First-principles data

- titanium monophosphide [No. 194], (11-20) slab, 6.9-Å-thick slab: LDA density of states N(E) averaged over approximately EF ± 0.2 eV 0.683 states/eV per atom
- CrAu4 [I4/m]: RPBE density of states N(E) averaged over approximately EF ± 0.2 eV 0.424 states/eV per atom, degree of spin polarisation around EF 20.17 %, maximum spin magnetic moment on a single atom 3.999 μ_B [measured: ordered moment 3.2 μB (Au4X structure, for Cr, literature magnetic measurement)]
- Pt3Hg [Pm-3m]: LDA density of states N(E) averaged over approximately EF ± 0.2 eV 1.016 states/eV per atom, average band velocity magnitude at EF 3.783 10⁵ m/s
- Pt2Mo-type VNi2, (001) slab, 11.3-Å-thick slab: PBE density of states N(E) averaged over approximately EF ± 0.2 eV 1.199 states/eV per atom